First-principles data

formula	space group	theory	formation energy [eV per atom]	experimental value
LiBeBN2	I-4m2	r²SCAN	-0.96	-
TeO2	P21/c	r²SCAN	-1.02	TeO2 (P41212): formation enthalpy -1.121 eV/atom (291 K)
cubic LaCuO3	-	GGA-PBE	-1.95	-
o-LiMnO2	-	r2SCAN+U+rVV10	-2.17	formation enthalpy -839.4 kJ/mol (powder, 300 K)